First-principles data

Calculations on Sb replacing Te (Sb_Te) in Ca₂TeF₂ in I4/mmm, no. 139 (substitution level 1/5) with r2SCAN yield a calculated widest band gap in the vicinity of the Fermi level of 1.615 eV and a calculated energy separation between the highest filled and lowest empty states of 0.000 eV. Calculations on Sn replacing Cr (Sn_Cr) in Cr₂Si₂O₇ in C2/m, no. 12 (substitution level 1/6) with HSE12 (remark: not the ground state) yield a calculated widest band gap in the vicinity of the Fermi level of 1.925 eV, a calculated energy separation between the highest filled and lowest empty states of 1.606 eV, a total spin moment per cell of 14 Bohr magnetons and a maximum atom-resolved spin moment of 2.889 Bohr magnetons. With MN15, we obtain for a neutral Se vacancy (site 4 of 7) in MgCd7SSe7 in P3m1 (48-atom cell) a calculated widest band gap in the vicinity of the Fermi level of 2.812 eV and a calculated energy separation between the highest filled and lowest empty states of 2.812 eV. Calculations on P replacing As (P_As) (next to 1 Ga and 3 In) in In₂GaAlAs₄ in Pm, no. 6 (substitution level 1/16) with HSE06 yield a calculated widest band gap in the vicinity of the Fermi level of 0.950 eV and a calculated energy separation between the highest filled and lowest empty states of 0.950 eV. Calculations on Nb substituting for Cu in CuPN2 in I-42d (1 in 10) with HSE06 yield a calculated widest band gap in the vicinity of the Fermi level of 1.455 eV, a calculated energy separation between the highest filled and lowest empty states of 0.708 eV, a total spin moment per cell of 4 Bohr magnetons and a maximum atom-resolved spin moment of 1.774 Bohr magnetons. With HSEsol, we obtain for Sr2SnO4 in P42/ncm a calculated widest band gap in the vicinity of the Fermi level of 4.803 eV and a calculated energy separation between the highest filled and lowest empty states of 4.803 eV. In the lab, Sr2SnO4 (Cmce) shows an optical gap of 4.6 eV (roughly, at an unstated temperature, by optical absorption). With DSH, we obtain for baddeleyite-type TiO₂ a calculated widest band gap in the vicinity of the Fermi level of 4.550 eV and a calculated energy separation between the highest filled and lowest empty states of 4.550 eV. Experiment gives TiO2 (phase not stated) a band gap of 3.0 eV (bulk). Calculations on a neutral As vacancy (V_As) (site 6 of 7) in Ga₃Al₄As₇ in Cm, no. 8 (28 atoms per supercell) with HSE06 yield a calculated widest band gap in the vicinity of the Fermi level of 0.626 eV and a calculated energy separation between the highest filled and lowest empty states of 0.000 eV. Calculations on Mo replacing Ta (Mo_Ta) in ScGe₂TaO₈ in I-4, no. 82 (substitution level 1/4) with PBEsol0 yield a calculated widest band gap in the vicinity of the Fermi level of 3.559 eV, a calculated energy separation between the highest filled and lowest empty states of 3.559 eV, a total spin moment per cell of 1 Bohr magnetons and a maximum atom-resolved spin moment of 0.677 Bohr magnetons. With SG4, we obtain for ordered CdSe₀.₅Te₀.₅ in Pmm2, no. 25 a calculated widest band gap in the vicinity of the Fermi level of 0.430 eV and a calculated energy separation between the highest filled and lowest empty states of 0.430 eV. With HSE06, we obtain for Pb₃Sn₃Se₂Te₄ in Cm, no. 8 a calculated widest band gap in the vicinity of the Fermi level of 0.685 eV and a calculated energy separation between the highest filled and lowest empty states of 0.685 eV. With LDA, we obtain for hexagonal Y₂O₃ in P-3m1, no. 164 a calculated widest band gap in the vicinity of the Fermi level of 4.036 eV and a calculated energy separation between the highest filled and lowest empty states of 4.036 eV. In the lab, Y2O3 (Ia-3) shows a band gap of 5.6 eV (approximate value).